According to DFT-r2SCAN, La<sub>7</sub>Zn [Fm-3m] (remark: doubtful) has a mean density of states in a window of roughly ±0.2 eV centred on E<sub>F</sub> of 1.026 states/eV per atom.
According to SevenNet-l3i5 (machine-learned potential), Ru<sub>2</sub>RhPt [P2/m] has a ΔE<sub>f</sub> of 0.07 eV per atom.
According to rVV10, Mo3Se2Te4 [P3m1] has an atomic volume of 25.4 Å³/atom.
At the DFT-r2SCAN level, K<sub>3</sub>VO<sub>4</sub> [I-42m] shows an atomic volume of 20.1 Å³/atom. Measurements on it find a volume of 17.82 Å³/atom (diffraction).
According to DFT-HSE06, VCo [P2<sub>1</sub>/m] (remark: without LO-TO splitting) has a highest phonon wavenumber at q = 0 (without LO–TO splitting) of 323 cm^-1.
At the WC level, La<sub>2</sub>AgC [R-3m] shows a mean density of states in a window of roughly ±0.2 eV centred on E<sub>F</sub> of 0.707 states/eV per atom and an average band velocity magnitude at E<sub>F</sub> of 3.140 10⁵ m/s.
According to HSEsol, CrP [I41md] (on the lattice of VP) has a theoretical E<sub>g</sub> of 0.00 eV.
At the HISS level, ZnPb<sub>3</sub>S<sub>3</sub>Se [R3m] (remark: doubtful: it relaxed to a cell whose proportions differ from the given one's by over 8%) shows a theoretical E<sub>g</sub> of 1.02 eV.